LaCoO3 (C2/c): theory against experiment

Volume. Calculations give 11.35 Å³/atom with r2SCANh, 11.87 Å³/atom with r2SCAN+U and 11.32 Å³/atom with HSE06. Experiment gives 11.11 Å³/atom (diffraction).